DFT results

At the DFT-PBE level, Ge2SiC in P3m1 shows a volume of 17 Å³/atom.

According to MACE-MPA-0 (machine-learned potential), CSi3 in P3m1 has a volume of 15 Å³/atom.

At the LAK level, perovskite BaSnO3 shows a volume of 14 Å³/atom. When it is measured, the volume is 13.87 Å³/atom (diffraction).

At the DFT-PBE level, MgAl5 in C2/m shows a volume of 17 Å³/atom.

At the DFT-PBE level, LaScTe in P4/nmm shows a volume of 28 Å³/atom.

According to PET-OMat-S (machine-learned potential), AuAlC2N4 in C2/m has a volume of 12 Å³/atom.

According to DFT-PBE, Nb4CN4 in I4/m has a volume of 12 Å³/atom.

At the DFT-PBEsol level, Al3BSb4 in P-43m shows a volume of 26 Å³/atom.

At the DFT-PBEsol level, InGa3O6 in R3 shows a volume of 10 Å³/atom.

According to PW91, Ti4Al3Si4Ge in C2 has a volume of 15 Å³/atom.

At the DFT-PBEsol level, ordered Ta0.5Nb0.5AsP in Cm shows a volume of 17 Å³/atom.

According to PET-MAD-S 1.6 (machine-learned potential), ordered Ta0.5Nb0.5As0.5P0.5 in Imm2 has a volume of 17 Å³/atom.

At the PET-OMat-S+D3(BJ) (machine-learned potential) level, HfTiO4 in I41/a shows a volume of 11 Å³/atom.

At the DFT-PBEsol level, Y2O3 in R-3c shows a volume of 14 Å³/atom. In experiments on Y2O3 (Ia-3), the volume is 14.89 Å³/atom (diffraction).

At the PET-OMat-S (machine-learned potential) level, VPO5 in C2/m (remark: doubtful: it relaxed to a cell whose proportions differ from the given one's by over 8%) shows a volume of 13 Å³/atom. In the lab, VPO5 (Pnma) shows a volume of 11.87 Å³/atom (diffraction).

At the SevenNet-0 (machine-learned potential) level, InAlS3 in R-3 shows a volume of 20 Å³/atom.

According to PET-OMat-S (machine-learned potential), Cu3Zn2 in Immm has a volume of 13 Å³/atom.

According to PET-MAD-S 1.6+D3(BJ) (machine-learned potential), ordered Ba0.75Sr0.25F2 in Pm-3m has a volume of 19 Å³/atom.

According to PBE+D3(BJ), 1T-HfSe2 has a volume of 24 Å³/atom.

According to DFT-PBE, MgZn2Si3N6 in P31m has a volume of 11 Å³/atom.

At the DFT-PBE level, ordered Rb0.5Na0.5Ta2O6 in F-43m shows a volume of 16 Å³/atom.

According to DFT (LDA), MgS in P42/mnm has a volume of 23 Å³/atom. Measurements on MgS (Fm-3m) find a volume of 17.61 Å³/atom (diffraction).

At the DFT-PBEsol level, KInTe2 in I4/mcm shows a volume of 33 Å³/atom. Experimentally, KInTe2 (I4/mcm) has a volume of 33.78 Å³/atom (296 K, diffraction).

According to DFT-PBEsol, ordered Zn0.5Cd0.5Si0.5Ge0.5O3 in R3 has a volume of 9 Å³/atom.

According to DFT-PBE, ordered Mg0.25Zn0.75O in Amm2 has a volume of 13 Å³/atom.

According to DFT-PBE, HfWO4 in P21 has a volume of 11 Å³/atom.

At the PBE+D3 level, Li3AlGa2O6 in C2/m shows a volume of 8 Å³/atom.

According to DFT-PBEsol, CuAlTe2 in I-42d has a volume of 27 Å³/atom.

At the PET-OMat-S (machine-learned potential) level, IrPtGeSi in P21/m shows a volume of 16 Å³/atom.

According to PET-OMAD-S+D3(BJ) (machine-learned potential), BeCdZnSe3 in P3m1 has a volume of 22 Å³/atom.

At the MACE-MPA-0 (machine-learned potential) level, N-phase NaNbO3 shows a volume of 13 Å³/atom. In experiments on it, the volume is 11.93 Å³/atom (84 K, diffraction).

According to DFT-r2SCAN, Si-III has a volume of 18 Å³/atom. Experimentally, Si (Ia-3) has a volume of 18.26 Å³/atom (diffraction).